First-principles data

With PET-OMAD-S (machine-learned potential), we obtain for tin disulfide in I4/mcm, tetragonal a cell volume per atom of 21.7 Å^3/atom. With PET-MAD-S 1.6 (machine-learned potential), we obtain for RhCu5 in Cmmm, orthorhombic a formation enthalpy of 0.01 eV atom⁻¹. Calculations on BeZr in Cmcm, orthorhombic with SCAN yield a cell volume per atom of 16.1 Å^3/atom. With HSE06, we obtain for ZnRh2 in Fd-3m, cubic a near-Fermi-level density of states (DOS, window half-width ≈ 0.2 eV) of 0.585 states/eV per atom. With TPSS, we obtain for YCoH6 in R-3m, rhombohedral an electron band mass of 0.70 m₀. Calculations on KNaIn2IBr3 in Pm, monoclinic with HSE06 yield an average bond length from I to its 6 closest atoms of 3.411 Å and an average bond length from Br to its 6 closest atoms of 3.303 Å. With rVV10, we obtain for Sn3GeO4 in Pm, monoclinic a cell volume per atom of 19.1 Å^3/atom. Calculations on ZnSiBi2 in I-42d, tetragonal with PBEsol yield a cell volume per atom of 30.2 Å^3/atom. Calculations on SiBr2Cl in C2/m, monoclinic (at p = 1 GPa) with LDA yield a cell volume per atom of 25.4 Å^3/atom. Calculations on Mg2SeTe in P3m1, trigonal with MACE-MPA-0+D3(BJ) (machine-learned potential) yield a formation enthalpy of -1.01 eV atom⁻¹. Calculations on Y6BiO12 in R-3, rhombohedral (under biaxial strain of -4.5% in the (11-20) plane) with PBEsol yield a cell volume per atom of 13.1 Å^3/atom. With M06-SX, we obtain for SiGe in Fmmm, orthorhombic (at p = 1 GPa) a calculated minimum direct band gap of 0.496 eV. With r2SCAN, we obtain for MgCd2HgS4 in I-42m, tetragonal (under biaxial strain of -1% in the (001) plane) a lowest optical phonon frequency at Γ (imaginary shown as negative) of 40.66 cm^-1, an orientationally averaged electronic relative permittivity εr,∞ of 5.501 and a direction-averaged n(0) of 2.345. With PBEsol, we obtain for BaBeGeO4 in Cm, monoclinic (remark: without LO-TO splitting) a top zone-centre optical mode of 861 cm^-1. With TASK, we obtain for Cs3TeF in Pm-3m, cubic a calculated bandgap energy of 4.15 eV. With r2SCAN, we obtain for Mn4GaAl in Cmmm, orthorhombic (under biaxial strain of -2.4% in the (001) plane) a length of lattice vector a of 3.834 Å, a cell length b of 8.601 Å, a lattice constant c of 3.989 Å, a density of 7.990 g/cm3, a nearest-neighbor distance averaged over all atoms of 2.344 Å and a distance from gallium to the closest atom in its first coordination shell of 2.447 Å. With rSCAN, we obtain for Ti2MoC2Si in P63mc a cell volume per atom of 11.8 Å^3/atom. Calculations on HfNbSn in I4mm, tetragonal with PBEsol yield a lowest optical phonon frequency at Γ (imaginary shown as negative) of 148.0 cm^-1, a 300 K lattice-scattering resistivity in the basal plane of 59.01 uOhm cm, a phonon-limited electrical resistivity ρc at 300 K of 38.15 uOhm cm, a λ of 0.472 and an electronic mean free path at T = 300 K of 3.286 nm. With r2SCAN+rVV10, we obtain for Pt2InF8 in C2/m (remark: without LO-TO splitting) a top zone-centre optical mode of 627 cm^-1. Calculations on Ag4Zn in Immm, orthorhombic with HSE06 yield a near-Fermi-level density of states (DOS, window half-width ≈ 0.2 eV) of 0.229 states/eV per atom. In experiments on unstrained SrRuO3 (Pnma), the ordered moment is 1.4 μB (for Ru, neutron powder diffraction). Calculations on SrRuO3 in I4/mcm (-1% biaxial strain in the (110) plane) with WC yield a near-Fermi-level density of states (DOS, window half-width ≈ 0.2 eV) of 0.553 states/eV per atom, a spin polarization near the Fermi level of -13.71 % and a maximum spin magnetic moment on a single atom of 0.968 μ_B. Calculations on Cs4SSe in R-3m, rhombohedral with AM05 yield a calculated bandgap energy of 1.99 eV. With LDA, we obtain for In2CS in I-42d a calculated minimum direct band gap of 0.887 eV. Experimentally, AgGaTe2 (chalcopyrite, I-42d) has a band gap of 1.32 eV (direct). Calculations on AgGaTe2 in R3m with HSE03 yield a calculated bandgap energy of 0.00 eV. With WC, we obtain for TaInF6 in Fm-3m a directionally averaged hole effective mass (harmonic mean) of 1.027 m₀. Calculations on KTlGeCl5Br in Imm2, orthorhombic with HSE06 yield a calculated bandgap energy of 2.70 eV. Calculations on GaAl2As3 in C2221 with PET-OMat-S (machine-learned potential) yield a cell volume per atom of 23.6 Å^3/atom. Calculations on Sr3Sc2O5Se in P4/mmm with MACE-MPA-0 (machine-learned potential) yield an elastic stiffness coefficient c44 of 22.21 GPa, a Poisson's ratio νH in the Hill approximation of 0.314, an isotropic aggregate VP of 5.546 km/s, a transverse wave speed cT in a polycrystalline solid of 2.889 km/s and a Debye temperature from elastic wave velocities of 374.9 K. With HSE06, we obtain for L12 Pt3Cd (under biaxial strain of +1.6% in the (001) plane) a cell volume per atom of 16.1 Å^3/atom. Calculations on SrNb2O6 in C2/m with LDA yield a formation enthalpy of -3.24 eV atom⁻¹. With r2SCAN+rVV10, we obtain for iron(III) tantalate in I-4m2, tetragonal (under biaxial strain of -3.6% in the (001) plane) a calculated bandgap energy of 1.81 eV. With rigid-ion Morse (force field), we obtain for Mg6TiO8 in Fm-3m (+0.75% uniaxial strain along [001]) a lowest optical phonon frequency at Γ (imaginary shown as negative) of 154.3 cm^-1.